Simulation summary

L21 MnIr₂Ga, Cr_Mn defect, 1 in 8; DFT-r2SCAN; lattice constant a 6.046 Å; average of the 8 shortest interatomic distances from the doping site 2.585 Å; per-atom volume change ΔV/V0 0.038 %
TiV₂NbO₈ (Pm); DFT-r2SCAN; lattice constant a 6.063 Å; length of lattice vector b 3.881 Å; lattice parameter c 8.649 Å
FeCoSi (P-62m); DFT-PBEsol; lattice constant a 5.856 Å; lattice parameter c 3.369 Å; mass density 7.113 g/cc; average nearest-neighbor distance ⟨dNN⟩ 2.286 Å; minimum distance between any two atoms 2.220 Å
CaCu₂Sb₂O₄Se₂ (P-1), P_Se defect, 1 in 8; r2SCAN+D3(BJ); lattice constant a 3.727 Å; length of lattice vector b 3.727 Å; lattice parameter c 13.01 Å; average of the 4 shortest interatomic distances from the doping site 2.260 Å; per-atom volume change ΔV/V0 -0.300 %
stannite-type Cu₂CdGeTe₄, Zn_Cu defect, 1 in 8; DFT-r2SCAN; lattice constant a 6.214 Å; lattice parameter c 12.08 Å; average of the 4 shortest interatomic distances from the doping site 2.661 Å; per-atom volume change ΔV/V0 1.630 %
anti-bixbyite Zn₃N₂, Li_Zn defect, 1 in 24; DFT-r2SCAN; lattice constant a 9.693 Å; average of the 4 shortest interatomic distances from the doping site 2.133 Å; per-atom volume change ΔV/V0 -0.715 %
Sc₂AgGa₂ (P4/mbm); DFT-r2SCAN; lattice constant a 6.754 Å; lattice parameter c 4.132 Å
Zr3GeO8 (I-42m), P substituting for Ge, 1 in 4; DFT-r2SCAN; lattice constant a 5.013 Å; lattice parameter c 10.51 Å; average of the 4 shortest interatomic distances from the doping site 1.560 Å; per-atom volume change ΔV/V0 0.028 %
Co₂Cu₅ (R-3m); DFT-r2SCAN; lattice constant a 2.505 Å; lattice parameter c 43.40 Å; mass density 9.199 g/cc; average nearest-neighbor distance ⟨dNN⟩ 2.480 Å; minimum distance between any two atoms 2.416 Å
Pd₇GaAs₂ (I4/mmm), Si_Ga defect, 1 in 5; DFT-r2SCAN; lattice constant a 3.952 Å; lattice parameter c 20.30 Å; average of the 12 shortest interatomic distances from the doping site 2.749 Å; per-atom volume change ΔV/V0 -0.082 %
HfTiTe4 (P2/m); r2SCAN+D3(BJ); lattice constant a 6.651 Å; length of lattice vector b 3.878 Å; lattice parameter c 6.723 Å; vs measured: c = 6.578 Å (X-ray diffraction, on the paper's own axes)
HfAu2Al (P63/mmc); DFT-r2SCAN; lattice constant a 4.410 Å; lattice parameter c 8.645 Å; mass density 13.67 g/cc; average nearest-neighbor distance ⟨dNN⟩ 2.721 Å; minimum distance between any two atoms 2.661 Å